First-principles data

When unstrained NiAl (Pm-3m) is measured, the volume is 11.96 Å³/atom (diffraction).
Task: estimate the PW91 result for B2 NiAl [Pm-3m] (under uniaxial strain of -1% in the [111] direction).
Answer: volume per atom 12.0 Å3/atom

Q: What does r2SCAN give for V2NbN3 [P-6]?
A: The volume per atom is 10.1 Å3/atom.

Task: estimate the PBE result for ScBiO3 [Cc].
Answer: theoretical E_g (direct) 2.798 eV

Q: What does LDA give for Sn5Cu3O8 [P4mm]?
A: The electronic DOS in a window of about ±0.4 eV centered on the Fermi energy is 0.361 states/eV per atom.

As measured, unstrained SnS (orthorhombic puckered-layer (Pmcn), Pnma) has a smallest direct gap of 1.28 eV (300 K, polarized reflection/transmission).
Q: What does LDA give for β-SnS [Cmcm] (-1.6% uniaxial strain along [001]) (remark: doubtful: the gap is so narrow that the bands may be crossed or inverted)?
A: The theoretical E_g (direct) is 0.445 eV.

Q: What does MACE-MPA-0 (machine-learned potential) give for Ag3Au3Sn2 [P-6m2]?
A: The volume per atom is 19.6 Å3/atom.

As measured, ZrSe2 (P-3m1) has a band gap of 1.2 eV.
Task: estimate the HSE06 result for ZrSe2 [P-3m1].
Answer: theoretical energy gap 0.60 eV

Task: estimate the GFN1-xTB (tight binding) result for AlB5As6 [Amm2].
Answer: volume per atom 17.4 Å3/atom

Q: What does LDA give for TlInN2 [Cm]?
A: The lowest optical phonon frequency at Γ (imaginary shown as negative) is 55.14 cm⁻¹.

Q: What does PBE give for ordered Ga0.75Al0.25N [C2/m]?
A: The volume per atom is 9.4 Å3/atom.

Q: What does WC give for SrPbTi2O6 [Pmm2] (-2.25% biaxial strain in the (010) plane) (remark: doubtful)?
A: The conduction-band effective mass is 0.64 mₑ.

Task: estimate the PBEsol result for ordered Mg0.5Zn0.5O [Cm] (under uniaxial strain of -1.2% in the [010] direction).
Answer: total energy per atom referenced to zero strain 0.687 meV per atom and uniaxial stress (+ tensile, − compressive) -1.462 GPa